Simulation summary

Task: estimate the rigid-ion Morse (force field) result for O2Ti-II in #60 (-2% (100) biaxial strain).
Answer: volume 10.2 Å³/atom
As measured, unstrained O2Ti (P42/mnm) has a volume of 10.39 Å³/atom (300 K, diffraction).